Computed values

According to rev-vdW-DF2, Sb2STe2 in #12 has a mean atomic volume of 33 Å^3/atom. At the PET-OMat-S (machine-learned potential) level, ZnMo8 in #139 shows a G_VRH of 77.41 GPa, an E_VRH of 207.5 GPa, a C11 of 307.9 GPa, a C12 of 174.7 GPa, a C13 of 151.8 GPa and a C33 of 375.7 GPa. As measured, Fe3Ge (Fm-3m) has a saturation moment per atom of 1.323 μB (saturation magnetisation). According to DFT (LDA), D03 Fe3Ge (ferromagnetic) has a net magnetization of 1.3 Bohr magnetons per atom. At the DFT-HSE06 level, Nb2ScO6 in #4 shows a N(E) within ~0.4 eV of E_F of 0.216 states/eV per atom. According to DFT-PBEsol, Co3Ga in Cmcm has a crystallographic density D_x of 9.335 g/cm³, a mean distance to the closest neighbouring atom of 2.383 Å, a b of 7.390 Å, a c-axis lattice parameter of 3.670 Å and a ⟨d_NN⟩ (Ga site, 10-fold coordination) of 2.467 Å. At the DFT-PBEsol level, Mn3Nb5 in #123 shows a formation enthalpy of -0.1 eV/atom. At the PBEsol+D3(BJ) level, B1 RbF (uniaxially strained by +2% along [001]) shows a total energy per atom referenced to zero strain of 1.565 meV per atom and a uniaxial normal stress (compression negative) of 1.217 GPa. At the DFT-PBEsol level, BiNiPd6 in #123 (uniaxially strained by +1% along [001]) shows a computed energy gap of 0.0 eV. At the GAM level, Ga2Sb4N3P3 in #156 shows a N(E) within ~0.4 eV of E_F of 0.369 states/eV per atom. At the DFT-HSE06 level, Al12PtNi in #2 shows a formation enthalpy of -0.3 eV/atom. At the HSE12s+SOC level, Cd2Mg2S2TeSe in #123 shows a computed energy gap of 0.0 eV. According to DFT-r2SCAN, GeSnS2Te2 in #164 has a computed energy gap of 0.0 eV. According to SevenNet-l3i5 (machine-learned potential), La2TaNbO8 in C2 (-1.5% biaxial strain in the (100) plane) has a mean atomic volume of 14 Å^3/atom. According to PET-MAD-S 1.6 (machine-learned potential), Ni2PdCoSi4 in #6 (under biaxial strain of -3% in the (001) plane) has a total energy per atom referenced to zero strain of 19.78 meV per atom and a half-trace of the in-plane stress tensor (compression negative) of -8.937 GPa. According to DFT-PBEsol, Zn2HgSnS4 in #121 has a harmonic mean of the directional hole effective masses of 1.249 m0. According to SevenNet-0 (machine-learned potential), LaIrAl6 in P4/mmm (remark: without LO-TO splitting) has a highest phonon wavenumber at q = 0 (without LO–TO splitting) of 415 cm-1. When TaS2 (phase not stated) is measured, the formation enthalpy is -354 kJ/mol, or -1.223 eV/atom (298.15 K). According to SevenNet-l3i5 (machine-learned potential), 6R-TaS2 in R3m (remark: doubtful: it includes the strain energy of another functional's geometry) has a formation enthalpy of -1.0 eV/atom. According to DFT-r2SCAN, V2U in #227 has a N(E) within ~0.2 eV of E_F of 1.816 states/eV per atom. At the DFT-PBEsol level, PtCo3Ni in R3m shows a compression modulus of 241 GPa. In experiments on SnS2 (berndtite, P-3m1), the density is 4.5 g/cm³ (synthetic). According to r2SCAN+D3(BJ), SnS2 in #194 has a crystallographic density D_x of 4.457 g/cm³, a mean distance to the closest neighbouring atom of 2.610 Å, a cell parameter a of 3.572 Å and a ⟨d_NN⟩ (Sn site, 6-fold coordination) of 2.610 Å. According to DFT-r2SCAN, SnIn2Cu2Sb in #160 has a compression modulus of 72 GPa. At the DFT (LDA) level, Ir2PtAl3 in P4/mmm shows a C33 of 281.6 GPa, a C44 of 113.9 GPa, a Poisson's ratio ν_H in the Hill approximation of 0.313, a speed of sound (longitudinal, polycrystalline) of 5.263 km s⁻¹, a shear sound speed (polycrystalline) of 2.744 km s⁻¹ and a Θ_D (elastic) of 383.8 K. According to DFT-PBEsol, Ca8Cu in Fm-3m has a mean atomic volume of 38 Å^3/atom. At the DFT-PBEsol level, SnHfSi4CGe5 in #146 shows a formation enthalpy of 0.3 eV/atom. At the DFT-r2SCAN level, Co2Zr2Y in #139 (remark: doubtful: it includes the strain energy of another functional's geometry) shows a formation enthalpy of -0.1 eV/atom. At the PET-OMat-S (machine-learned potential) level, SnCdSTe in #160 shows a G_VRH of 11.65 GPa, an E_VRH of 31.88 GPa, a highest Γ-point phonon frequency of the simulation cell of 191.0 cm-1, a total energy with respect to the P21/m-ordered phase of 1.230 meV per atom, a Poisson's ratio ν_H in the Hill approximation of 0.369 and a speed of sound (longitudinal, polycrystalline) of 3.053 km s⁻¹. In the lab, V2Mg2O7 (triclinic, P-1) shows a = 4.93, b = 5.42, c = 10.679 Å (powder XRD, on the paper's own axes). In the lab, unstrained V2Mg2O7 (triclinic, P-1) shows a density of 3.1 g/cm³ (observed density). According to DFT-HSE06, V2Mg2O7 in #2 (under biaxial strain of -3% in the (001) plane) has a cell parameter a of 4.773 Å, a b of 5.266 Å, a c-axis lattice parameter of 11.04 Å, a crystallographic density D_x of 3.317 g/cm³, a mean distance to the closest neighbouring atom of 1.732 Å and a shortest bond length from O to its first coordination sphere of 1.611 Å. According to SevenNet-l3i5 (machine-learned potential), TaNb2 in Cmmm has a mean atomic volume of 18 Å^3/atom. According to PBEsol+DMFT, Pd3Co5 in #160 (under 5 GPa) has a max. long-lived d moment (PM state) of 1.769 Bohr magnetons and a maximum instantaneous local moment of a d shell of 1.950 Bohr magnetons. According to PET-MAD-S 1.6 (machine-learned potential), cotunnite HfO2 (uniaxially strained by +2% along [010], zero transverse strain) has a total energy per atom referenced to zero strain of 4.532 meV per atom and a uniaxial normal stress (compression negative) of 7.047 GPa. At the EAM (force field) level, Mo5Ta2 in #12 shows a compression modulus of 241 GPa. At the DFT-r2SCAN level, MnGaSn in I4/mmm (spins alternating (001) planes) shows a N(E) within ~0.4 eV of E_F of 0.454 states/eV per atom, a maximum local spin moment of 3.587 Bohr magnetons and an energy relative to the FM-initialized state of 0.38 meV per Mn atom.